First-principles data

Calculations on zinc aluminum oxide (ZnAl<sub>2</sub>O<sub>4</sub>) (Cmcm) with SevenNet-l3i5+D3(BJ) (machine-learned potential) (remark: without LO-TO splitting) yield a highest zone-center phonon frequency of 755 cm-1. Experiment gives ZnAl2O4 (Fd-3m) a highest zone-centre phonon of 758 cm⁻¹ (single crystal, Raman).
With SevenNet-0 (machine-learned potential), we obtain for gallium indium aluminum nitride (GaIn<sub>3</sub>AlN<sub>5</sub>) (R3m) (remark: without LO-TO splitting) a highest zone-center phonon frequency of 679 cm-1.
With vdW-DF3-opt1, we obtain for ZnMgSeTe (R3m) (remark: without LO-TO splitting) a highest zone-center phonon frequency of 308 cm-1.
Calculations on intermetallic CaRuIn (Pnma) with MACE-MPA-0 (machine-learned potential) (remark: without LO-TO splitting) yield a highest zone-center phonon frequency of 177 cm-1.
Calculations on ZnHg<sub>3</sub>S<sub>2</sub>Se<sub>2</sub> (Cmm2) with Stillinger-Weber (force field) (remark: without LO-TO splitting) yield a highest zone-center phonon frequency of 400 cm-1.
Calculations on manganese gallium selenide (Mn<sub>2</sub>Ga<sub>2</sub>Se<sub>5</sub>) (P-3m1) with LDA (remark: not the ground state; without LO-TO splitting) yield a highest zone-center phonon frequency of 287 cm-1.
With HSE06, we obtain for zirconium copper phosphide (Zr<sub>6</sub>CuP<sub>2</sub>) (P-62m) (remark: without LO-TO splitting) a highest zone-center phonon frequency of 302 cm-1.
With optB88-vdW, we obtain for intermetallic AgCuCoSn (Pmmm) (+3% shear strain between [010] and [100]) (remark: without LO-TO splitting) a highest zone-center phonon frequency of 211 cm-1.